Calculations on Zn2BeSi2O7 (P-42_1m, no. 113) with r²SCAN yield a calculated band gap Eg of 3.33 eV.
With HSE06, we obtain for gamma-germanium monoselenide (P6_3mc, no. 186) a calculated band gap Eg of 0.18 eV. As measured, GeSe (P63mc) has an optical gap of 0.5 eV (nanostructure, doped, 295 K, synchrotron FTIR absorbance).
Calculations on pyrite-type zinc diselenide (Pa-3, no. 205) with DD-r2SCANH with spin-orbit coupling yield a calculated band gap Eg of 1.67 eV.
With r²SCAN, we obtain for LuRh3H8 (Pm-3m, no. 221) a calculated band gap Eg of 0.00 eV.
With r²SCAN, we obtain for TaW3C4 (P-6m2, no. 187) a calculated band gap Eg of 0.00 eV.
Calculations on SrNbN2 (P4/nmm, no. 129) with r²SCAN yield a calculated band gap Eg of 0.00 eV.
Calculations on Cs2LiBiCl6 (Fm-3m) with DD-RSH-CAM with spin-orbit coupling yield a calculated band gap Eg of 4.76 eV.
With HSE06, we obtain for AgZn2InTe4 (I-42m, no. 121) a calculated band gap Eg of 1.53 eV.
Calculations on SrSiP2 (I-42d, no. 122) with r2SCAN+rVV10 yield a calculated band gap Eg of 1.39 eV.
With r²SCAN, we obtain for Ni2CuAl (Fm-3m, no. 225) a calculated band gap Eg of 0.00 eV.
With HSE06, we obtain for ZnBr2O4 (I-42d, no. 122) a calculated band gap Eg of 3.43 eV.
With DD-r2SCANH with spin-orbit coupling, we obtain for HgCd3Se4 (C2/m) a calculated band gap Eg of 2.23 eV.